Simulation summary

r2SCAN run on LiNdTi2O6 (Pmc21) (remark: 4f levels left out) finished: computed band gap Eg = 3.53 eV
r2SCAN+rVV10 run on SrPd2Bi2 (P21/m) finished: volume per atom = 25.2 Å³ per atom
r2SCAN run on Ag6(TeO6)(O2) (R-3), (01-12) slab finished: surface formation energy = 0.52 J m⁻²
r2SCAN run on Ni5Sn (C2/m) finished: E_f = -0.03 eV per atom
HSE06 run on Sr3Ga2O6 (R3) finished: computed band gap Eg = 4.55 eV
r2SCAN run on V13Re2 (P-1), (131) slab finished: surface formation energy = 2.76 J m⁻²
r2SCAN run on MgMn2As2 (P-3m1) finished: net spin moment = 0.00 Bohr magnetons per atom
r2SCAN+rVV10 run on Cu2ZnSnTe2Se2 (P1) finished: volume per atom = 25.4 Å³ per atom
r2SCAN run on Ag3PbF6 (R-3), (01-18) slab finished: surface formation energy = 0.21 J m⁻²
r2SCAN, with independent particles run on Sr3BiO6 (R-3) finished: film k at 365 nm = 0.36, refractive index n of the film at 365 nm = 2.10
r2SCAN, with independent particles run on fcc strontium finished: film k at 193 nm = 1.03, refractive index n of the film at 193 nm = 0.70
r2SCAN run on Hf2CO (R-3m), (0001) surface finished: work function φ = 4.36 eV
r2SCAN+rVV10 run on Cs2HfS3 (Cmcm) finished: bulk modulus B0 = 28 GPa
r2SCAN run on Na2Sn4O9 (P-3c1) finished: volume per atom = 12.3 Å³ per atom
r2SCAN run on LiSc3Rh4 (Im-3m) finished: net spin moment = 0.00 Bohr magnetons per atom
r2SCAN+rVV10 run on Cd2Zn2Te3S (C2) finished: largest eigenvalue of κ_lat (r2SCAN, phonon BTE, T = 300 K) = 4.90 W m⁻¹ K⁻¹
Boltzmann equation in r2SCAN run on Sc2OSe2 (C2/m) finished: proportion of κL due to wave-like phonon tunnelling at 300 K (Boltzmann equation, r2SCAN) = 3.16 %, κph anisotropy (most conductive over least conductive direction) at T = 300 K in r2SCAN = 2.5, lattice thermal conductivity along the least conductive direction at 300 K (r2SCAN) = 4.29 W m⁻¹ K⁻¹, mean phonon Γ/ω (r2SCAN, 300 K) = 1.5 %, r2SCAN BTE lattice thermal conductivity at 300 K, averaged over x, y and z = 7.16 W m⁻¹ K⁻¹
HSE06 run on NaBC (P63/mmc) finished: computed direct band gap = 1.97 eV
r2SCAN+rVV10 run on rock-salt praseodymium mononitride finished: E_f = -1.57 eV per atom [observed: formation enthalpy = -321.3 kJ/mol (powder, 298 K, oxide melt solution calorimetry)]
MPB, on r2SCAN with the gap of HSE06 run on rhombohedral BTO finished: min. wavelength for anomalous dispersion (negative β2) in a waveguide = 634 nm
Boltzmann equation in r2SCAN run on CuGa5S8 (P-42m) finished: ratio of largest to smallest principal lattice thermal conductivity at 300 K from the phonon Boltzmann equation at the r²SCAN level = 1.44, smallest principal value of the lattice thermal conductivity tensor at 300 K from the Boltzmann transport equation with r²SCAN = 7.35 W m⁻¹ K⁻¹, mean phonon Γ/ω (r2SCAN, 300 K) = 1.0 %, r2SCAN BTE lattice thermal conductivity at 300 K, averaged over x, y and z = 9.50 W m⁻¹ K⁻¹
r2SCAN's bands fitted to HSE06's (with spin-orbit coupling) run on MoTeS (P-3m1) finished: HSE06+SOC band gap of the bands used = 0.52 eV
r2SCAN run on LiCo6Ge6 (P6/mmm) finished: net spin moment = 0.10 Bohr magnetons per atom
r2SCANh run on LuZnGaO4 (R3m) finished: E_f = -2.61 eV per atom